DFT results

Within revTPSS, Ge$_3$N$_4$ [I-43d] is found to have an average volume per atom of 11.6 Å³ per atom.
MnCoNi$_2$ [C2/m] was studied in GGA-PBE (remark: doubtful), where its average volume per atom equals 11.4 Å³ per atom.
covellite CuS [P63/mmc] (+1.2% uniaxial strain along [0001]) was studied in revPBE, where its average volume per atom equals 18.1 Å³ per atom. Experimentally, unstrained CuS (P63/mmc) has a volume of 17.01 Å³/atom (diffraction).
Within GGA-PBE, CsBaSb$_4$ [Pm] (-0.5% (100) biaxial strain) is found to have an average volume per atom of 40.9 Å³ per atom.
B$_2$NP [P3m1] was studied in r2SCAN meta-GGA, where its average volume per atom equals 8.8 Å³ per atom.
α-SnSe [Pnma] was studied in DFT-LDA, where its average volume per atom equals 25.6 Å³ per atom. In experiments on SnSe (Fm-3m), the volume is 27.27 Å³/atom (diffraction).
MgFe$_2$O$_4$ [I4$_1$/amd] was studied in PET-OMat-S (machine-learned potential) (remark: doubtful), where its average volume per atom equals 11.1 Å³ per atom. In the lab, MgFe2O4 (P4122) shows a volume of 9.98 Å³/atom (diffraction).
Within PET-MAD-S 1.6 (machine-learned potential), HfMoTiN$_3$ [Imm2] (+1% (001) biaxial strain) is found to have an average volume per atom of 10.6 Å³ per atom.
Within GGA-PBEsol, Li$_2$Br$_3$ [R-3c] is found to have an average volume per atom of 22.5 Å³ per atom.
Within rigid-ion Morse (force field), ordered Al$_2$Mg$_{0.5}$Zn$_{0.5}$O$_4$ [F-43m] is found to have an average volume per atom of 9.4 Å³ per atom.
Within GGA-PBEsol, Cs$_2$ReCl$_6$ [Fm-3m] is found to have an average volume per atom of 29.6 Å³ per atom. Measurements on it find a volume of 29.96 Å³/atom (diffraction).
Within PET-OMat-S (machine-learned potential), Nb$_2$Ti$_2$CN$_3$ [Cmmm] (-1.5% uniaxial deformation along [001]) is found to have an average volume per atom of 10.5 Å³ per atom.
ordered Sn$_{0.2}$Ge$_{0.2}$Si$_{0.6}$ [R3m] (+2% (0001) biaxial strain) was studied in GGA-PBEsol, where its average volume per atom equals 23.9 Å³ per atom.
CsCl [F-43m] was studied in PET-MAD-S 1.6 (machine-learned potential), where its average volume per atom equals 57.5 Å³ per atom. As measured, CsCl (Pm-3m) has a volume of 34.84 Å³/atom (diffraction).
CdHgSeTe [Pmm2] (-1% biaxial strain in the (001) plane) was studied in Stillinger-Weber (force field), where its average volume per atom equals 30.5 Å³ per atom.
sc As was studied in WC, where its average volume per atom equals 19.7 Å³ per atom. Measurements on As (R-3m) find a volume of 21.52 Å³/atom (299 K, diffraction).